Calculated properties

Crystal & Symmetry & System & Theory & Remark & Result & experimental value \\
\hline
InAlNSb & P4̄m2 & - & r²SCAN & - & theoretical VBM–CBM gap 0.00 eV & - \\
SrNiPtGe (strontium nickel platinum germanide) & P2/m & m/n superlattice, m = 1, n = 1 & PBEsol+DMFT & - & largest long-lived d-shell local moment in the paramagnetic state 0.074 μ_B; largest instantaneous d-electron local moment 0.946 μ_B; effective mass enhancement 1.165 & - \\
SnTeSe & P3̄m1 & m/n superlattice, m = 4, n = 4 & LDA & - & density of states within about 0.4 eV of the Fermi energy 0.527 states/eV per atom & - \\
Zr₂TaAu intermetallic & P4/mmm & - & r²SCAN & - & density 11.61 g/cm³; average nearest-neighbor distance ⟨dNN⟩ 2.955 Å; cell parameter a 3.407 Å; unit-cell edge length c 6.907 Å; mean nearest-neighbour (NN) distance of tantalum for a coordination number of 8 2.947 Å & - \\
Ag₂SnAs₂ (silver tin arsenide) & P3̄m1 & - & GGA-PBEsol & - & density of states within about 0.4 eV of the Fermi energy 0.421 states/eV per atom & - \\
Li₂Au₂Ni intermetallic & Pmmn & m/n superlattice, m = 2, n = 2 & BEEF-vdW & doubtful & total magnetic moment per atom 0.04 Bohr magnetons per atom & - \\
Sr₆SnSiO₂ & P4/mmm & m/n superlattice, m = 1, n = 1 & HSE & - & enthalpy of formation -1.45 eV/atom & - \\
RhAl₄ intermetallic & I4/m & - & GGA-PBEsol & - & mean atomic volume 14.6 Å3/atom & - \\
CaRhO (calcium rhodium oxide) & P4₂/mmc & - & LAK & - & density of states within about 0.4 eV of the Fermi energy 0.640 states/eV per atom & - \\
Ti₂Pt₃ intermetallic & Cmcm & - & HSE & - & mean atomic volume 15.5 Å3/atom & - \\
BaSrGa₆Al₂ intermetallic & P4mm & m/n superlattice, m = 1, n = 1 & MACE-MPA-0 (machine-learned potential) & - & mean atomic volume 22.7 Å3/atom & - \\
Sc₄Os₃Ru₃Co₂ intermetallic & R3̄m & m/n superlattice, m = 1, n = 1 & LDA (VWN) & - & density of states within about 0.4 eV of the Fermi energy 1.062 states/eV per atom; spin polarisation of the electronic states near the Fermi level -10.12 %; maximum site-projected spin moment 0.386 μ_B & - \\
Pb₃SnSe₄ (lead tin selenide) & C2/m & - & GGA-PBEsol & - & enthalpy of formation -0.51 eV/atom & - \\
NbFe₂Pt intermetallic & P4/mmm & - & PET-OMat-S (machine-learned potential) & - & VRH shear modulus G 75.78 GPa; Young's modulus E in the Hill approximation 181.1 GPa; elastic constant C11 173.9 GPa; elastic constant C12 107.1 GPa; elastic constant C13 58.09 GPa; elastic constant C33 126.7 GPa & - \\
YPtSiGe & C2/m & m/n superlattice, m = 2, n = 2 & PET-OMAD-S (machine-learned potential) & - & mean atomic volume 18.4 Å3/atom & - \\
LaTaFeSn₂ intermetallic & Cmme & m/n superlattice, m = 1, n = 1 & WC & - & total magnetic moment per atom 0.49 Bohr magnetons per atom & - \\
USbAsO₆ & Cm & m/n superlattice, m = 1, n = 1 & r2SCAN+D3(BJ) & - & enthalpy of formation -2.20 eV/atom & - \\
CuNi intermetallic & P6̄m2 & m/n superlattice, m = 1, n = 1 & SOGGA & - & theoretical VBM–CBM gap 0.00 eV & - \\
LaScAg₂Cd₂P₄ & P3m1 & m/n superlattice, m = 1, n = 1 & WC & - & directional harmonic mean hole mass ⟨1/mh*⟩⁻¹ 0.180 m0 & - \\
Ca₂ZnCdP₂ (calcium zinc cadmium phosphide) & P2/m & m/n superlattice, m = 2, n = 2 & HSE & - & mean atomic volume 23.0 Å3/atom & - \\
Hf2TaWSi2 & P21/m & 4 + 4 superlattice & GGA-PBEsol & - & mean atomic volume 16.8 Å3/atom & - \\
AgCuAuInBi₂ & Pmm2 & m/n superlattice, m = 1, n = 1 & r²SCAN & - & density of states within about 0.4 eV of the Fermi energy 0.348 states/eV per atom & - \\
BeMgCdSSe₂ & Pmm2 & m/n superlattice, m = 1, n = 1 & PET-OMat-S (machine-learned potential) & - & VRH shear modulus G 21.49 GPa; Young's modulus E in the Hill approximation 57.13 GPa; VRH Poisson's ratio 0.329; speed of sound (longitudinal, polycrystalline) 4.577 km/s; aggregate shear-wave velocity VS 2.311 km/s; Debye characteristic temperature from elastic data 270.9 K & - \\
PtMn₄ intermetallic & I4/m & - & GGA-PBEsol & not the ground state; doubtful & mean atomic volume 11.3 Å3/atom & - \\
YS2 & Immm & - & revTPSS & - & strong-absorption edge at α = 10 × 10⁴ cm⁻¹ 3.078 eV; R(589 nm) 24.61 %; refractive index n (λ = 589 nm) 2.957; extinction coefficient at 589 nm 0.176; refractive index n (λ = 193 nm) 2.106; extinction coefficient at 193 nm 1.827 & - \\
PtPdNiGa intermetallic & Pmmm & - & LDA & - & density of states within about 0.4 eV of the Fermi energy 0.947 states/eV per atom; spin polarisation of the electronic states near the Fermi level -12.67 %; maximum site-projected spin moment 0.246 μ_B & - \\
Ti₄V intermetallic & I4/m & - & PET-MAD-S 1.6 (machine-learned potential) & doubtful: it relaxed to a cell whose proportions differ from the given one's by over 8% & enthalpy of formation 0.10 eV/atom & - \\
wurtzite zinc sulfide & - & - & GGA-PBEsol & - & elastic constant C33 148.1 GPa; elastic constant C44 28.32 GPa; VRH Poisson's ratio 0.312; speed of sound (longitudinal, polycrystalline) 5.423 km/s; aggregate shear-wave velocity VS 2.835 km/s; Debye characteristic temperature from elastic data 352.3 K & C33 138 GPa (single crystal, ultrasonic), C44 29 GPa (single crystal, ultrasonic), Poisson's ratio 0.31 (single crystal); ZnS (F-43m): longitudinal speed of sound 5.4 km/s (from the elastic moduli and density); ZnS (sphalerite, F-43m): transverse speed of sound 2.56 km/s; ZnS (zincblende, F-43m): Debye temperature 315 K \\
CsAuSeS & Pmc2₁ & m/n superlattice, m = 2, n = 2 & HSE & - & enthalpy of formation -0.63 eV/atom & - \\
copper (Cu) & P6/mmm & - & vdW-DF-C09 & - & density of states within about 0.4 eV of the Fermi energy 0.301 states/eV per atom & - \\
BaSrNi₂Sn₂ intermetallic & Cm & m/n superlattice, m = 1, n = 1 & r²SCAN & - & mean atomic volume 26.5 Å3/atom & - \\
ThSnS₃ (thorium tin sulfide) & P2₁/m & - & GGA-PBEsol & - & mean atomic volume 24.1 Å3/atom & - \\